InAg2Y, thin film exposing the (110) face, ≈10-Å-thick layer by HSE -> density of states within about 0.2 eV of the Fermi level 0.432 states/eV per atom
SnAgBa(100) [P4/nmm, tetragonal], 12.2 Å thick film by BEEF-vdW (remark: doubtful) -> density of states within about 0.2 eV of the Fermi level 0.566 states/eV per atom
CdPdCa(001) [Pnma, orthorhombic], 8.4 Å thick film by HSEsol (remark: doubtful) -> density of states within about 0.2 eV of the Fermi level 0.440 states/eV per atom
AlPt7Ge2 [I4/mmm, tetragonal] by r2SCAN+D3(BJ)-ATM -> density of states within about 0.2 eV of the Fermi level 0.416 states/eV per atom
ZnCu5Au4(010) [C2/m, monoclinic], 5.8 Å thick film by r²SCAN -> density of states within about 0.2 eV of the Fermi level 0.327 states/eV per atom
TaWMoSe6 [Cm], sheet, 2 layers by rVV10 -> density of states within about 0.2 eV of the Fermi level 0.471 states/eV per atom
V5Si(100) [Cmmm, orthorhombic], 8.1 Å thick film by HSE -> density of states within about 0.2 eV of the Fermi level 0.553 states/eV per atom
CaIr2Zn4 [I4/mmm], (101) surface, 4.1 Å film by r²SCAN -> density of states within about 0.2 eV of the Fermi level 0.452 states/eV per atom
Fe2LaSi(11-20) [R-3m, rhombohedral], 6.1 Å thick film by GGA-PBEsol -> density of states within about 0.2 eV of the Fermi level 0.946 states/eV per atom, spin polarisation near the Fermi level -20.01 %, largest spin moment on one atom 1.741 μB
NiAs-type NiPo(10-10), 7.2 Å thick film by r²SCAN (remark: doubtful) -> density of states within about 0.2 eV of the Fermi level 0.689 states/eV per atom
Ga5MnSc6(001) [Immm, orthorhombic], 13.9 Å thick film by GGA-PBEsol -> density of states within about 0.2 eV of the Fermi level 0.445 states/eV per atom
BiSn5Sb4 [I4/mmm, tetragonal] by v2-sregTM -> density of states within about 0.2 eV of the Fermi level 0.549 states/eV per atom
RhPt [I41/amd], (110) surface, 8.2 Å film by r²SCAN -> density of states within about 0.2 eV of the Fermi level 1.866 states/eV per atom
SnNiPdZr(110) [F-43m, cubic], 9.1 Å thick film by GGA-PBEsol -> density of states within about 0.2 eV of the Fermi level 0.716 states/eV per atom
Al4Ni2Co(100) [C2/m, monoclinic], 8.8 Å thick film by WC -> density of states within about 0.2 eV of the Fermi level 0.381 states/eV per atom
Fe5Co2Pt2Ni [P4mm] by r2SCAN+rVV10 -> density of states within about 0.2 eV of the Fermi level 0.639 states/eV per atom, spin polarisation near the Fermi level -59.33 %, largest spin moment on one atom 3.333 μB
Sc6PtSe2 [P-62m], (10-10) surface, 19.4 Å film by GGA-PBEsol -> density of states within about 0.2 eV of the Fermi level 1.142 states/eV per atom
NpAsS(100) [P4/nmm, tetragonal], 5.7 Å thick film by GGA-PBEsol -> density of states within about 0.2 eV of the Fermi level 2.135 states/eV per atom, spin polarisation near the Fermi level 95.63 %, largest spin moment on one atom 3.213 μB
Al2MoTi3 [P-3m1, trigonal] by r2SCAN+rVV10+SOC -> density of states within about 0.2 eV of the Fermi level 0.395 states/eV per atom
NbZrHf2S8 [Pm, monoclinic], nanosheet, 1 ML by LDA -> density of states within about 0.2 eV of the Fermi level 0.351 states/eV per atom
FeTlSe2(100) [C2/m, monoclinic], 10.3 Å thick film by r²SCAN (remark: not the ground state; doubtful) -> density of states within about 0.2 eV of the Fermi level 0.712 states/eV per atom
Co3RuNb2(10-10) [P63/mmc, hexagonal], 12.4 Å thick film by r²SCAN -> density of states within about 0.2 eV of the Fermi level 1.054 states/eV per atom, spin polarisation near the Fermi level -15.98 %, largest spin moment on one atom 1.802 μB
CuNiCo(110) [P4mm, tetragonal], 3.5 Å thick film by GGA-PBEsol -> density of states within about 0.2 eV of the Fermi level 1.376 states/eV per atom, spin polarisation near the Fermi level -65.82 %, largest spin moment on one atom 1.850 μB
ordered CrTa0.5Nb0.5C2(11-20) [R-3m, rhombohedral], 7.7 Å thick film by r²SCAN -> density of states within about 0.2 eV of the Fermi level 0.405 states/eV per atom, spin polarisation near the Fermi level 44.03 %, largest spin moment on one atom 2.389 μB
TiErSi [P4/nmm, tetragonal] by r2SCAN+SOC -> density of states within about 0.2 eV of the Fermi level 1.335 states/eV per atom, largest spin moment on one atom 2.600 μB, largest orbital moment on one atom, in size 2.254 μB [experimental value: ordered moment 8.4 μB (for Er, 2 K, neutron powder diffraction)]
RuRh2Pt [P4mm], (110) surface, 3.8 Å film by LDA -> density of states within about 0.2 eV of the Fermi level 1.918 states/eV per atom
Pd8Au3, (100) film, about 8 Å thick ({510} on the underlying cubic axes) by HSE -> density of states within about 0.2 eV of the Fermi level 0.688 states/eV per atom
Ga2ZnV, thin film exposing the (100) face, ≈9-Å-thick layer by GGA-PBEsol -> density of states within about 0.2 eV of the Fermi level 0.737 states/eV per atom, spin polarisation near the Fermi level -2.15 %, largest spin moment on one atom 1.599 μB
Pd5V2(100) [C2/c, monoclinic], 12.1 Å thick film by HISS -> density of states within about 0.2 eV of the Fermi level 0.218 states/eV per atom, spin polarisation near the Fermi level 12.58 %, largest spin moment on one atom 2.464 μB
Co5Pd [P4/mmm], (110) surface, 3.6 Å film by AM05 -> density of states within about 0.2 eV of the Fermi level 1.220 states/eV per atom, largest spin moment on one atom 1.915 μB
CaGa4 [C2/m] by vdW-DF-C09 -> density of states within about 0.2 eV of the Fermi level 0.173 states/eV per atom
Zn4Al [R-3m], (10-11) surface, 9.6 Å film by HSE (remark: doubtful) -> density of states within about 0.2 eV of the Fermi level 0.264 states/eV per atom